With PBEsol+DMFT, we obtain for the Ni-Pd compound NiPd5 in Cmmm, no. 65 a calculated band gap of 0.00 eV.

Calculations on ZnTaVO6 (zinc tantalum vanadium oxide) in P1, no. 1 ((001) plane strained biaxially by +3%) with HSE yield a calculated minimum direct band gap of 4.078 eV.

With r²SCAN+D3(BJ), we obtain for Sn3TeSe5 in R3, no. 146 (at the lattice parameters of Pt3TeSe5) a density of states within about 0.2 eV of the Fermi energy of 0.184 states/eV per atom.

Calculations on the Nb-Pt-Pd compound Nb2PtPd3 in Pmm2, no. 25 with r²SCAN yield a density of states within about 0.2 eV of the Fermi energy of 0.596 states/eV per atom.

Calculations on tetragonal SiS2 in I-42d (+2.25% uniaxial strain along [110], other dimensions held) with HSE yield a calculated band gap of 4.32 eV.

Calculations on ScCsSTe in R3m, no. 160 with r²SCAN yield a me* of 0.57 mₑ.

With HSE, we obtain for Sb2CrO2Te3 in I4/mmm (on the lattice of Sb2CrO2Se3) a magnetic moment per atom of 0.40 Bohr magnetons per atom.

Calculations on ordered Mg0.75Hg0.25S0.5Se0.5 in Pmm2, no. 25 with r²SCAN yield a volume per atom of 25.2 Å³ per atom.

Calculations on Mn2Hg2SeTe3 in P3m1 with r²SCAN (remark: not the ground state) yield a lowest ω_opt(Γ) (< 0 if imaginary) of 19.42 cm^-1.

Calculations on BaSrSTe in R3m with GGA-PBEsol yield a static relative permittivity of 13.1.

With SevenNet-l3i5 (machine-learned potential), we obtain for K6F4BrCl in C2/m a polycrystalline shear wave velocity of 2.140 km/s and a ΘD (elastic) of 239.7 K.

With PET-OMat-S+D3(BJ) (machine-learned potential), we obtain for Zn2BeSTe2 in P6_3mc, no. 186 a volume per atom of 23.1 Å³ per atom.

Calculations on Cs2BeO2 (cesium beryllium oxide) in I4/mmm, no. 139 with MACE-MPA-0 (machine-learned potential) yield a formation energy per atom of -1.82 eV atom⁻¹.

Calculations on cubic perovskite MoBaO3 in Pm-3m, no. 221 with PET-MAD-S 1.6 (machine-learned potential) yield a volume per atom of 13.2 Å³ per atom.

Calculations on CuAu-ordered copper aluminum selenide in P-4m2, no. 115 with vdW-DF-cx yield a volume per atom of 21.3 Å³ per atom. Experimentally, CuAlSe2 (I-42d) has a volume of 21.54 Å³/atom (diffraction).

Calculations on PbGe3 in Cmcm (on the lattice of SnGe3) with r²SCAN yield a mean nearest-neighbour distance of 2.479 angstrom and an average Pb-site bond length (4 nearest neighbors) of 2.670 angstrom.

With PBE0, we obtain for Ca2BN2I in R-3m, no. 166 a calculated band gap of 4.63 eV.

With HSE06+D3(BJ), we obtain for HfTi2S6 (hafnium titanium sulfide) in P-31m, no. 162 a formation energy per atom of -1.67 eV atom⁻¹.

With r²SCAN, we obtain for ordered Sc0.5Al0.5N in C2/m, no. 12 (+2% strain applied along the [100] axis) a maximum first-shell bond length around scandium of 2.258 angstrom and an average Poisson strain of -0.297 %.

Calculations on MgCd2S3 (magnesium cadmium sulfide) in I-4m2, no. 119 with HSE yield a calculated band gap of 2.77 eV.

Calculations on ordered NbSe0.5S1.5 in P-3m1, no. 164 with LDA (remark: doubtful: it includes the strain energy of another functional's geometry) yield an energy of mixing ΔE_mix (reference states: NbSe2 and NbS2, both in space group P-3m1) of -0.648 meV/atom.

With GGA-PBEsol, we obtain for Zr3ZnC (zirconium zinc carbide) in Pm-3m, no. 221 a volume per atom of 17.9 Å³ per atom.

With rVV10, we obtain for ZrWSSe3 in P3m1 (remark: without LO-TO splitting) a highest optical phonon frequency at Γ of 344 cm^-1.

With GGA-PBEsol, we obtain for stannite copper cadmium germanium selenide in I-42m, no. 121 ((001) in-plane biaxial strain of -3.6%, no out-of-plane cell relaxation) a lowest ω_opt(Γ) (< 0 if imaginary) of 27.35 cm^-1.